Benchmark for β-ZrNCl

Direct gap
- calculated, HSE06: 3.18 eV
- calculated, LDA (VWN): 2.07 eV
- calculated, PBE: 2.11 eV
- calculated, PBE+D2: 2.14 eV
- calculated, r²SCAN+D3: 2.45 eV
- calculated, evGW0 from r²SCAN: 3.56 eV
- calculated, LDA: 2.07 eV
- calculated, PBEsol: 2.09 eV
- calculated, PBE+D3(BJ): 2.14 eV
- calculated, evGW0 from PBE: 3.39 eV
- calculated, vdW-DF-cx: 2.10 eV
- calculated, r2SCAN: 2.46 eV
- calculated, QSGW with the vertex: 3.72 eV
- calculated, G0W0@r²SCAN: 3.28 eV
- experiment: 3.4 eV (smallest direct gap, at an unstated temperature, by optical absorption)